Task: estimate the PBEsol result for Ag2S [Cmcm] (-1% biaxial strain in the (001) plane).
Answer: V/N 19 A^3/atom
Measurements on unstrained Ag2S (P21/c) find a volume of 17.97 Å³/atom (diffraction).

Task: estimate the PET-OMat-S (machine-learned potential) result for orthorhombic GeSi₂O₆ [C222] ([001] axis strained uniaxially by +1.6%).
Answer: V/N 15 A^3/atom

Task: estimate the revPBE result for orthorhombic SiGe [Imm2].
Answer: V/N 23 A^3/atom

Q: What does r²SCAN give for tetragonal InAlAsSb [P4̄m2]?
A: The V/N is 29 A^3/atom.

Task: estimate the GFN1-xTB (tight binding) result for zincblende SnGe.
Answer: V/N 28 A^3/atom

Task: estimate the LDA result for rhombohedral TiSiC₂ [R3m].
Answer: V/N 11 A^3/atom

Q: What does PBEsol give for orthorhombic Ti₄Hf₄CN₇ [Amm2] (at 20 GPa)?
A: The V/N is 10 A^3/atom.

Task: estimate the PET-OMat-S (machine-learned potential) result for Be2Cu [Fd-3m] (at 9 GPa).
Answer: V/N 8 A^3/atom

Task: estimate the SCAN result for cubic HgBi₃ [Pm3̄m].
Answer: V/N 29 A^3/atom

Q: What does BLYP+D3 give for rhombohedral Al₂InGaO₆ [R3] (at 4 GPa)?
A: The V/N is 10 A^3/atom.

Task: estimate the SevenNet-0 (machine-learned potential) result for monoclinic SnSi₃C₂Ge₂ [Pm].
Answer: V/N 17 A^3/atom

Q: What does PBEsol give for InAlN2 [Pna21]?
A: The V/N is 13 A^3/atom.

Q: What does PBE give for cubic SrCaHfRuO₆ [F4̄3m]?
A: The V/N is 13 A^3/atom.

Task: estimate the PBE result for orthorhombic Sr₂Ni₂Si₃ [Cmcm].
Answer: V/N 19 A^3/atom

Task: estimate the PBEsol result for monoclinic Na₂H₈AsPO₁₀ [Pm] (at 9 GPa).
Answer: V/N 8 A^3/atom

Task: estimate the PET-OMat-S (machine-learned potential) result for rhombohedral Co₃NiGe₄ [R3].
Answer: V/N 13 A^3/atom

Task: estimate the PBE result for cubic CsCr₂O₆ [Fd3̄m].
Answer: V/N 13 A^3/atom

Task: estimate the GFN1-xTB (tight binding) result for tetragonal CoNi₂Si₆ [I4/mmm] (at 3 GPa).
Answer: V/N 14 A^3/atom

Q: What does PBEsol give for monoclinic LaBi₃O₈ [Cm]?
A: The V/N is 15 A^3/atom.

Q: What does PBEsol give for rhombohedral TaMo [R3̄m] (ε_biax = +4.5% in the (0001) plane)?
A: The V/N is 17 A^3/atom.

Task: estimate the PBEsol result for Ti₂InC MAX phase (at 12 GPa).
Answer: V/N 14 A^3/atom

Q: What does PBE give for monoclinic HfZr₃C₂N₂ [Cm] (ε_biax = +0.75% in the (100) plane)?
A: The V/N is 13 A^3/atom.

Q: What does EAM (force field) give for rhombohedral Ti₃Mo₃Co₇ [R3m] (ε_biax = +0.75% in the (112̄0) plane)?
A: The V/N is 14 A^3/atom.

Task: estimate the PET-OMAD-S (machine-learned potential) result for cubic CaF₂ [Fm3̄m] ([110] axis strained uniaxially by +1.5%).
Answer: V/N 13 A^3/atom
As measured, unstrained CaF2 (Fm-3m) has a volume of 13.59 Å³/atom (298 K, diffraction).

Q: What does PET-MAD-S 1.6 (machine-learned potential) give for tetragonal BaFe₂As₂ [I4/mmm]?
A: The V/N is 19 A^3/atom.
Measurements on BaFe2As2 (I4/mmm) find a volume of 20.43 Å³/atom (293 K, diffraction).

Q: What does r²SCAN give for rhombohedral PtTiN₂ [R3̄m]?
A: The V/N is 11 A^3/atom.

Q: What does PET-OMAD-S (machine-learned potential) give for hexagonal Cu₆Ir₃Pt [P6̄m2] (ε_biax = +1.2% in the (0001) plane)?
A: The V/N is 13 A^3/atom.

Q: What does r²SCAN give for monoclinic MgCd₃O₄ [Cm]?
A: The V/N is 15 A^3/atom.

Task: estimate the r²SCAN result for double perovskite Ba₂YBiO₆.
Answer: V/N 16 A^3/atom
In experiments on it, the volume is 15.73 Å³/atom (diffraction).

Task: estimate the SevenNet-l3i5 (machine-learned potential) result for A15 Nb₃Os [Pm3̄n] ([001] axis strained uniaxially by +1%).
Answer: V/N 17 A^3/atom
As measured, unstrained Nb3Os (Pm-3n) has a volume of 16.93 Å³/atom (diffraction).

Task: estimate the PBE result for monoclinic In₃Ga₃AsSb₅ [Cm].
Answer: V/N 32 A^3/atom

Q: What does PBEsol give for tetragonal Fe₆CoNi₅ [P4/mmm]?
A: The V/N is 11 A^3/atom.